{"compound": "In3AlP4", "space_group": "R3m", "system": "+1.5% shear strain between [11-20] and [0001]", "method": "r2SCAN", "lowest optical phonon frequency at Γ (imaginary shown as negative) [cm-1]": 46.71}
{"compound": "ordered Mg₀.₅Cd₁.₅PbO₄", "space_group": "R3̄m", "method": "PET-OMat-S+D3(BJ) (machine-learned potential)", "lowest optical phonon frequency at Γ (imaginary shown as negative) [cm-1]": 67.99}
{"compound": "LaNi₂Ga", "space_group": "R3̄m", "method": "PBEsol", "lowest optical phonon frequency at Γ (imaginary shown as negative) [cm-1]": 83.44, "ab-plane electron-phonon resistivity at 300 K [μΩ·cm]": 17.88, "phonon resistivity ρph parallel to c at T = 300 K [μΩ·cm]": 42.41, "electron-phonon interaction constant lambda": 0.441, "electronic MFP λe (T = 300 K) [nm]": 5.286}
{"compound": "Zr₂CoNi", "space_group": "P2₁/m", "system": "under 12 GPa", "method": "PET-OMAD-S (machine-learned potential)", "lowest optical phonon frequency at Γ (imaginary shown as negative) [cm-1]": 112.6}
{"compound": "Ca2V2O7", "space_group": "P-1", "method": "r2SCAN", "lowest optical phonon frequency at Γ (imaginary shown as negative) [cm-1]": 62.78, "direction-averaged optical dielectric constant": 3.774, "directionally averaged long-wavelength refractive index": 1.943}
{"compound": "Be₂CdZn₂S₅", "space_group": "R3m", "system": "(112̄0)-plane biaxial strain: +2%", "method": "HSE06", "lowest optical phonon frequency at Γ (imaginary shown as negative) [cm-1]": 45.53}
{"compound": "MgY3N", "space_group": "Pm-3m", "system": "+3% biaxial strain in the (001) plane, other dimensions held", "method": "HSE06", "lowest optical phonon frequency at Γ (imaginary shown as negative) [cm-1]": 115.2}
{"compound": "Pb₃Si₂C₃", "space_group": "Fmm2", "method": "PET-OMat-S (machine-learned potential)", "lowest optical phonon frequency at Γ (imaginary shown as negative) [cm-1]": -146.0}
{"compound": "ZrRhAg₂", "space_group": "I4/mmm", "method": "LDA", "lowest optical phonon frequency at Γ (imaginary shown as negative) [cm-1]": 126.0}
{"compound": "MnCuSe₂", "space_group": "P4̄m2", "method": "rVV10", "lowest optical phonon frequency at Γ (imaginary shown as negative) [cm-1]": 94.47}
{"compound": "ZnTl2SnSb4", "space_group": "I-42m", "method": "MACE-MPA-0 (machine-learned potential)", "lowest optical phonon frequency at Γ (imaginary shown as negative) [cm-1]": 34.96}
{"compound": "In3GaP3As", "space_group": "Amm2", "system": "+3% biaxial strain in the (001) plane, other dimensions held", "method": "PBEsol", "lowest optical phonon frequency at Γ (imaginary shown as negative) [cm-1]": 53.93}
{"compound": "Pb₃Hf₂O₇", "space_group": "I4/mmm", "system": "at the lattice parameters of Ba₃Hf₂O₇", "method": "SevenNet-0 (machine-learned potential)", "lowest optical phonon frequency at Γ (imaginary shown as negative) [cm-1]": -114.8}
{"compound": "ordered Mg₀.₇₅Cd₀.₂₅S₀.₂₅Te₀.₇₅", "space_group": "R3m", "method": "PBEsol+D3(BJ)", "lowest optical phonon frequency at Γ (imaginary shown as negative) [cm-1]": 38.37}
{"compound": "GaBrI2", "space_group": "C2/m", "system": "at 1.5 GPa", "method": "HSE06+D3", "lowest optical phonon frequency at Γ (imaginary shown as negative) [cm-1]": 26.82}
{"compound": "chromium dinitride (CrN₂)", "space_group": "P6₃/mmc", "method": "optB88-vdW+U", "lowest optical phonon frequency at Γ (imaginary shown as negative) [cm-1]": 214.7}
{"compound": "CdMg₂SeTe₂", "space_group": "I4̄m2", "method": "PBEsol", "lowest optical phonon frequency at Γ (imaginary shown as negative) [cm-1]": 36.61}
{"compound": "Ti₂TaGe₃", "space_group": "Pmmm", "method": "PBEsol", "lowest optical phonon frequency at Γ (imaginary shown as negative) [cm-1]": -100.9}
{"compound": "bismuth-I", "method": "r2SCAN", "lowest optical phonon frequency at Γ (imaginary shown as negative) [cm-1]": 87.94}
{"compound": "TiNbP₂", "space_group": "P3̄m1", "method": "MACE-MPA-0 (machine-learned potential)", "lowest optical phonon frequency at Γ (imaginary shown as negative) [cm-1]": 177.9}
{"compound": "Mg₆SSe₂Te₃", "space_group": "Pm", "system": "(100)-plane biaxial strain: -1.2%", "method": "PBEsol", "lowest optical phonon frequency at Γ (imaginary shown as negative) [cm-1]": 34.16, "direction-averaged optical dielectric constant": 5.239, "directionally averaged long-wavelength refractive index": 2.289}
{"compound": "Mg2Hg2Se3Te", "space_group": "P3m1", "system": "+2% biaxial strain in the (0001) plane, other dimensions held", "method": "r2SCAN", "lowest optical phonon frequency at Γ (imaginary shown as negative) [cm-1]": 19.94}
{"compound": "CN", "space_group": "Pnnm", "observed": "CN (Pbca): refractive index 1.462 (film, at 670 nm, 100 K, two-laser interferometry)", "method": "PBEsol", "lowest optical phonon frequency at Γ (imaginary shown as negative) [cm-1]": 290.0, "direction-averaged optical dielectric constant": 5.290, "directionally averaged long-wavelength refractive index": 2.300}
{"compound": "ZrNb5", "space_group": "Cmmm", "system": "at 7.5 GPa", "method": "MACE-MPA-0 (machine-learned potential)", "lowest optical phonon frequency at Γ (imaginary shown as negative) [cm-1]": 94.64}
{"compound": "lime (calcium oxide)", "system": "(111)-plane biaxial strain: -2%", "method": "PBEsol", "lowest optical phonon frequency at Γ (imaginary shown as negative) [cm-1]": 294.4}
{"compound": "ordered InP₀.₅As₀.₅", "space_group": "P3m1", "method": "GFN1-xTB (tight binding)", "lowest optical phonon frequency at Γ (imaginary shown as negative) [cm-1]": 21.13}
{"compound": "Mg₂Ni₃In", "space_group": "R3̄m", "method": "PBEsol", "lowest optical phonon frequency at Γ (imaginary shown as negative) [cm-1]": 83.01, "ab-plane electron-phonon resistivity at 300 K [μΩ·cm]": 27.85, "phonon resistivity ρph parallel to c at T = 300 K [μΩ·cm]": 12.23, "electron-phonon interaction constant lambda": 0.220, "electronic MFP λe (T = 300 K) [nm]": 8.486}
{"compound": "MgCdZnO₃", "space_group": "P3̄m1", "system": "ε_[0001] = -1%, uniaxial", "method": "r²SCAN+D4", "lowest optical phonon frequency at Γ (imaginary shown as negative) [cm-1]": 62.77, "direction-averaged optical dielectric constant": 4.406, "directionally averaged long-wavelength refractive index": 2.099}
{"compound": "thallium gallium disulfide (TlGaS₂)", "space_group": "I4/mcm", "method": "PBEsol", "lowest optical phonon frequency at Γ (imaginary shown as negative) [cm-1]": -52.37}
{"compound": "NbZrS3Te", "space_group": "P3m1", "method": "rVV10", "lowest optical phonon frequency at Γ (imaginary shown as negative) [cm-1]": 28.24}
{"compound": "ordered Hf₁.₅Zr₀.₅BS", "space_group": "P3m1", "method": "MACE-MPA-0 (machine-learned potential)", "lowest optical phonon frequency at Γ (imaginary shown as negative) [cm-1]": 63.84}
{"compound": "8H-zinc sulfide", "method": "Stillinger-Weber (force field)", "lowest optical phonon frequency at Γ (imaginary shown as negative) [cm-1]": 29.61}